Computed values

Calculations on rhodochrosite (MnCO3) (R-3c) with revPBE+D3 (remark: D3 may have made this false) yield an atomic volume of 10 Å3/atom. Experimentally, MnCO3 (R-3c) has a volume of 10.32 Å³/atom (diffraction). With r²SCAN0, we obtain for D019 YAl<sub>3</sub> an atomic volume of 20 Å3/atom. With LAK, we obtain for β-Ge<sub>3</sub>N<sub>4</sub> (P6<sub>3</sub>/m) an atomic volume of 13 Å3/atom. Calculations on antifluorite Be<sub>2</sub>B (Fm-3m) with DFT-LDA yield an atomic volume of 8 Å3/atom. Experiment gives it a volume of 8.49 Å³/atom (diffraction). Calculations on Heusler Pd2TiSn (Fm-3m) with HSE06+D3 yield an atomic volume of 16 Å3/atom. Calculations on PtSe<sub>2</sub> (P-3m1) with r2SCAN meta-GGA yield an atomic volume of 23 Å3/atom. As measured, PtSe2 (P-3m1) has a volume of 20.18 Å³/atom (diffraction). With DFT (PBEsol), we obtain for NbN (Fm-3m) an atomic volume of 10 Å3/atom. In the lab, NbN (Fm-3m) shows a volume of 10.57 Å³/atom (diffraction). Calculations on rutile-type CrO<sub>2</sub> with optB86b-vdW yield an atomic volume of 9 Å3/atom. In experiments on CrO2 (P42/mnm), the volume is 9.50 Å³/atom (diffraction). Calculations on russellite Bi<sub>2</sub>WO<sub>6</sub> with rev-vdW-DF2 yield an atomic volume of 14 Å3/atom. In experiments on Bi2WO6 (Pca21), the volume is 13.55 Å³/atom (diffraction). With revPBE+D3, we obtain for rock-salt AgF an atomic volume of 16 Å3/atom. Experiment gives it a volume of 14.89 Å³/atom (diffraction). Calculations on cubic Tl<sub>2</sub>Cd<sub>2</sub>(SO<sub>4</sub>)<sub>3</sub> with r²SCAN+D4 yield an atomic volume of 14 Å3/atom. Experimentally, it has a volume of 14.89 Å³/atom (295 K, diffraction). Calculations on Ba<sub>5</sub>In<sub>4</sub>Te<sub>4</sub>S<sub>7</sub> (Imm2) with r2SCAN meta-GGA yield an atomic volume of 32 Å3/atom. In the lab, it shows a volume of 31.43 Å³/atom (293 K, diffraction). Calculations on ZrIr (Pm-3m) with HSE06 hybrid DFT yield an atomic volume of 18 Å3/atom. Experiment gives ZrIr (Pm-3m) a volume of 18.26 Å³/atom (diffraction). With r2SCAN meta-GGA, we obtain for ThSi2 (P6/mmm) an atomic volume of 20 Å3/atom. In the lab, it shows a volume of 19.35 Å³/atom (diffraction). Calculations on pyrite-type RuSe<sub>2</sub> with B3LYP yield an atomic volume of 18 Å3/atom. Experimentally, it has a volume of 17.41 Å³/atom (diffraction). Calculations on LaTi<sub>2</sub>Al<sub>20</sub> (Fd-3m) with r²SCAN0 yield an atomic volume of 17 Å3/atom. Experimentally, LaTi2Al20 (Fd-3m) has a volume of 17.52 Å³/atom (298 K, diffraction). With r²SCAN+rVV10, we obtain for CsErZnTe3 (Cmcm) an atomic volume of 35 Å3/atom. Experimentally, CsErZnTe3 (Cmcm) has a volume of 35.01 Å³/atom (153 K, diffraction). Calculations on TlCl (Pm-3m) with vdW-DF2 yield an atomic volume of 32 Å3/atom. Measurements on it find a volume of 29.68 Å³/atom (diffraction). Calculations on hydrophilite (CaCl<sub>2</sub>) with revPBE+D3 yield an atomic volume of 27 Å3/atom. Measurements on it find a volume of 28.09 Å³/atom (diffraction). Calculations on CuMnO<sub>2</sub> (C2/m) with SCAN yield an atomic volume of 11 Å3/atom. Experiment gives CuMnO2 (C2/m) a volume of 11.38 Å³/atom (diffraction). Calculations on cubic perovskite RbCoF<sub>3</sub> with vdW-DF-cx yield an atomic volume of 14 Å3/atom. Calculations on monticellite (CaMgSiO<sub>4</sub>) (Pnma) with HSE06+D3 yield an atomic volume of 12 Å3/atom. Experimentally, it has a volume of 12.20 Å³/atom (diffraction). Calculations on Ga2Sn2S5 (Pna21) with RPBE yield an atomic volume of 27 Å3/atom. Experiment gives Ga2Sn2S5 (Pna21) a volume of 23.33 Å³/atom (diffraction). Calculations on gadolinium ferrite perovskite with rVV10 yield an atomic volume of 12 Å3/atom. Experiment gives it a volume of 11.50 Å³/atom (diffraction).